DFT results

dhcp Al (#194), initial space group P63/mmc
functional: r2SCAN
D(E) averaged from about 0.2 eV below to about 0.2 eV above E<sub>F</sub>: 0.362 states/eV per atom
Fermi-surface average of v<sub>F</sub>: 13.77 10⁵ m/s
VRH shear modulus G: 40.21 GPa
E<sub>Hill</sub>: 105.3 GPa
C11: 152.1 GPa
C12: 64.31 GPa
experimental value: Al (Fm-3m): Young's modulus 70 GPa (thin rod); Al (fcc, Fm-3m): shear modulus 26 GPa

MoSSe, sheet, on the lattice of ZrSSe
functional: PET-OMAD-S (machine-learned potential)
softest optical mode frequency at q = 0 (negative if unstable): 56.98 cm^-1

Ti<sub>2</sub>CN (#123), biaxial ε<sub>∥</sub> = +0.5%, (100) plane
functional: PET-OMat-S (machine-learned potential)
average volume per atom: 10.0 Å³ per atom

Li2AgSb (Cmcm)
functional: PBEsol+D3
remark: without LO-TO splitting
top zone-centre optical mode: 440 cm^-1

w-BN (#186)
functional: PBE
remark: without LO-TO splitting
top zone-centre optical mode: 1111 cm^-1
experimental value: BN (hexagonal, AA' stacking, P63/mmc): highest zone-centre phonon 1366 cm⁻¹ (Raman spectroscopy)

GeSi<sub>4</sub>C<sub>5</sub> (#119), uniaxially strained by -1.2% along [110]
functional: r2SCAN+D3(BJ)
electron effective mass: 0.30 mₑ

LiScF4 (R-3m), +3% shear strain between [0001] and [1-100]
functional: PBEsol
strain energy per atom: 1.032 meV/atom
shear stress τ: 1.128 GPa

WMoSe4, sheet, +2.25% uniaxial strain in its plane, at right angles to a shortest lattice vector
functional: HSEsol
calculated lowest direct band-gap energy E<sub>dir</sub>: 1.891 eV